Relaxed structures from a DFT study of interstitial Cl in CdS (F-43m)

They can include metastable forms and reference structures, such as a clean host or a free molecule. Learned potentials proposed many of the starting structures, and made any amorphous part.

A periodic cell (Cd27ClS27, charge +1), relaxed in r2SCAN with forces of up to 0.18 eV/Å left:
55
Lattice="-8.8163 0 8.8163 0 8.8163 8.8163 -8.8163 8.8163 0" pbc="T T T"
Cd -5.821 5.657 0.268
Cd -5.876 8.818 2.958
S -4.37 4.366 4.374
S -7.328 7.307 4.388
S -10.245 10.236 4.356
Cd -5.398 0.549 5.397
Cd -0.268 5.665 5.825
Cd -5.834 5.861 5.835
Cd -11.702 11.719 5.811
Cd -8.804 2.994 5.855
Cd -11.767 5.868 5.902
Cd -8.794 8.785 5.853
Cd -2.961 8.819 5.872
Cd -5.901 11.753 5.901
S -7.316 4.408 7.316
S -10.269 7.318 7.327
S -4.385 7.308 7.331
S -7.339 10.232 7.343
S -13.151 10.323 7.386
S -10.364 13.066 7.428
Cd -11.743 2.955 8.797
Cd -5.856 2.995 8.803
Cd -8.795 5.865 8.795
Cd -11.741 8.749 8.798
Cd -5.851 8.785 8.796
Cd -8.838 11.618 8.838
Cd -11.795 14.649 8.815
Cd -8.881 0.235 8.881
S -4.349 10.233 10.25
S -10.172 16.071 10.175
S -10.267 4.4 10.271
S -13.239 7.333 10.293
S -7.324 7.318 10.271
S -10.325 10.195 10.324
S -16.102 10.322 10.295
S -13.227 13.212 10.329
S -7.425 13.062 10.368
Cd -11.59 17.591 11.595
Cd -8.794 2.959 11.748
Cd -11.733 5.882 11.732
Cd -8.8 8.751 11.738
Cd -5.806 11.718 11.704
Cd -5.901 5.871 11.768
Cd -11.764 11.718 11.761
Cd -8.813 14.648 11.795
S -13.082 16.167 13.087
S -10.293 7.334 13.239
S -13.247 10.282 13.246
S -7.387 10.322 13.152
S -10.328 13.21 13.227
S -16.188 13.222 13.256
Cl -15.147 15.949 15.159
S -10.294 10.32 16.103
S -13.249 13.215 16.192
S -16.647 15.741 16.65
